Calculations on tetragonal RhSn2 [I4/mcm, tetragonal] with HSE06 yield a density of electronic states g(E) within roughly 0.4 eV on either side of the Fermi level of 0.319 states/eV per atom.
With r²SCAN+SOC, we obtain for a hafnium atom occupying an yttrium lattice site (next to 5 P and 1 Se) in tetragonal Y4P3Se [I4/mmm, tetragonal] (1 out of 16) a density of electronic states g(E) within roughly 0.4 eV on either side of the Fermi level of 0.244 states/eV per atom.
Calculations on a copper atom occupying an iron lattice site in tetragonal Fe2AlSi [P4/mmm, tetragonal] (1 out of 16) with SOGGA yield a density of electronic states g(E) within roughly 0.4 eV on either side of the Fermi level of 0.754 states/eV per atom.
With r²SCAN, we obtain for a neutral vacant germanium site in tetragonal Mg2AgGeTe4 [I-42m, tetragonal] (32-site supercell) a density of electronic states g(E) within roughly 0.4 eV on either side of the Fermi level of 0.131 states/eV per atom.
Calculations on a neutral vacant indium site (site 1 of 2) in triclinic Pd3InAs [P1, triclinic] (30-site supercell) with r²SCAN yield a density of electronic states g(E) within roughly 0.4 eV on either side of the Fermi level of 0.409 states/eV per atom.
With r²SCAN+rVV10, we obtain for a neutral vacant iron site in cubic Nb6FeRh [Pm-3, cubic] (32-site supercell) a density of electronic states g(E) within roughly 0.4 eV on either side of the Fermi level of 0.860 states/eV per atom.
Calculations on BaSrPt2Ga2 [P-3m1] with HSE06 yield a density of electronic states g(E) within roughly 0.4 eV on either side of the Fermi level of 0.539 states/eV per atom.
With MVS, we obtain for cubic CoPt3 [Pm-3m, cubic] a density of electronic states g(E) within roughly 0.4 eV on either side of the Fermi level of 1.052 states/eV per atom, a spin polarization around the Fermi energy of -64.18 % and a maximum local spin moment of 2.278 μ_B. Experimentally, CoPt3 (Pm-3m) has an ordered moment of 1.64 μB (for Co, polarized neutron diffraction).